DFT results

When tetragonal Zr-Pd-In compound ZrPd2In (P4/mmm) is calculated with DFT-HSE06, the volume is 18.4 Å³ per atom. When monoclinic InAlBSb3 (Cc) is calculated with DFT (LDA), the volume is 25.8 Å³ per atom. We ran PET-OMat-S (machine-learned potential) on Ti6RuTeSe (P-62c) and found that its volume is 17.1 Å³ per atom. When orthorhombic PbS (lead sulfide) (Cmcm) (at 6 GPa) is calculated with mBJ, the median energy of the optical transitions is 3.834 eV. We ran PET-OMat-S (machine-learned potential) on ScCrFe2C (P4/mmm) and found that its bulk modulus is 153 GPa. When tetragonal lanthanum lithium aluminum germanide (La2Li3AlGe4) (P-4m2) is calculated with SCAN+rVV10, the calculated band gap is 0.00 eV. When rhombohedral In2CF2 (R-3m) is calculated with vdW-DF-cx (remark: doubtful: it includes the strain energy of another functional's geometry), the formation energy is -0.82 eV per atom. When alpha-calcium fluoride (+0.5% uniaxial strain along [111]) is calculated with DFT-HSE06, the calculated band gap is 9.34 eV. Experimentally, unstrained CaF2 (Fm-3m) has a band gap of 12.0 eV. We ran MGGAC on rhombohedral TiWCSi (R3m) (+1.2% biaxial strain in the (0001) plane) and found that its density of states within about 0.2 eV of the Fermi level is 0.624 states/eV per atom and its mean Fermi velocity is 3.740 10⁵ m/s. When KLaSn2O6 (P4/mmm) is calculated with revTPSS, the formation energy is -2.18 eV per atom. When rhombohedral Co-Ni-Cu compound Co3Ni2Cu2 (R3m) (at 6 GPa) is calculated with MS-B86bl, the density of states within about 0.2 eV of the Fermi level is 0.733 states/eV per atom, the spin polarisation near the Fermi level is -59.73 % and the largest spin moment on one atom is 1.806 μB. We ran DFT-PBEsol on hexagonal barium palladium oxide (BaPdO3) (P63/mmc) (remark: doubtful: the cell is unstable against strain in DFT) and found that its elastic constant C11 is 144.6 GPa, its elastic constant C12 is 56.53 GPa, its elastic constant C13 is 36.91 GPa, its elastic constant C33 is 210.6 GPa and its elastic constant C44 is -17.18 GPa. When orthorhombic chromium ruthenium phosphide (CrRuP) (Pnma) (+0.8% biaxial strain in the (001) plane) is calculated with DFT-r2SCAN, the lattice constant a is 6.225 Å, the lattice constant b is 3.804 Å, the lattice constant c is 6.855 Å, the density is 7.530 g/cm³, the mean distance to the nearest neighbour is 2.375 Å and the shortest distance from Cr to its first shell of neighbours is 2.540 Å. We ran PET-OMat-S (machine-learned potential) on monoclinic Rb2GeCl4 (C2/m) and found that its formation energy is -1.61 eV per atom. We ran DFT-HSE06 on BAlAs2 (P3m1) and found that its calculated smallest direct gap is 0.721 eV. We ran DFT-HSE06 on orthorhombic Mg2ZnS2Te (Cmc21) and found that its calculated smallest direct gap is 3.479 eV. When CsUAuTe3 (Cmcm) (+2.4% biaxial strain in the (010) plane) is calculated with DFT-PBEsol, the volume is 34.7 Å³ per atom. When orthorhombic CoGe2 (cobalt digermanide) (Cmce) (+4.5% biaxial strain in the (100) plane) is calculated with WC, the density of states within about 0.4 eV of the Fermi level is 0.533 states/eV per atom. We ran DFT-r2SCAN on BaNbSb2O8 (P-3m1) and found that its density of states within about 0.4 eV of the Fermi level is 0.193 states/eV per atom. When rhombohedral nickel boride (NiB4) (R-3m) (-0.8% biaxial strain in the (0001) plane) is calculated with DFT-r2SCAN, the volume is 7.2 Å³ per atom. When rhombohedral Sc-Au-Ni-Zn compound Sc4AuNi2Zn (R-3m) is calculated with SevenNet-0 (machine-learned potential), the bulk modulus is 95 GPa. When NbCu (P4/mmm) is calculated with RPA@r2SCAN, the formation energy is 0.11 eV per atom. When monoclinic strontium magnesium niobium oxide (Sr2MgNbO6) (C2/m) (-3% biaxial strain in the (001) plane) is calculated with DFT-r2SCAN, the lattice constant a is 9.499 Å, the lattice constant b is 5.481 Å, the lattice constant c is 5.709 Å, the density is 5.231 g/cm³, the mean distance to the nearest neighbour is 2.095 Å and the shortest distance from Nb to its first shell of neighbours is 1.962 Å. We ran DFT-PBEsol on rhombohedral lithium lanthanum iron oxide (LiLa2FeO6) (R-3) (+1.5% uniaxial strain along [0001]) (remark: not the ground state; doubtful) and found that its hole mass (harmonic mean over directions) is 1.361 m_e. We ran PBEsol+DMFT on CuTi2Sb3 (P-4m2) and found that its calculated band gap is 0.00 eV. When hexagonal manganese germanide (Mn3Ge) (P63/mmc) is calculated with DFT-PBEsol, the calculated band gap is 0.00 eV. As measured, Mn3Ge (phase not stated) has a band gap of 0 eV (a metal, no gap). We ran PET-OMat-S (machine-learned potential) on orthorhombic Rh-Ag-Cu compound Rh4AgCu (Amm2) and found that its formation energy is 0.20 eV per atom. We ran DFT-r2SCAN on tetragonal Hg-Fe-Rh-Al compound HgFeRh4Al2 (P4/mmm) and found that its transverse speed of sound in a polycrystal is 2.820 km/s and its elastic Debye temperature is 388.0 K. When HfZr5Se6 (P-62m) is calculated with DFT-PBEsol, the elastic constant C33 is 193.7 GPa, the elastic constant C44 is 67.54 GPa, the Poisson's ratio (Hill average) is 0.336, the longitudinal speed of sound in a polycrystal is 4.803 km/s, the transverse speed of sound in a polycrystal is 2.385 km/s and the elastic Debye temperature is 284.8 K. When Co4Ga3Sn (R-3m) is calculated with DFT-r2SCAN, the formation energy is -0.06 eV per atom. We ran DFT-PBEsol on orthorhombic Co-Ga-Al compound CoGaAl2 (Cmcm) (-2% biaxial strain in the (010) plane) and found that its volume is 13.5 Å³ per atom. We ran DFT-HSE06 on orthorhombic Ni-In-Bi compound Ni2In3Bi (Fmm2) and found that its volume is 19.2 Å³ per atom.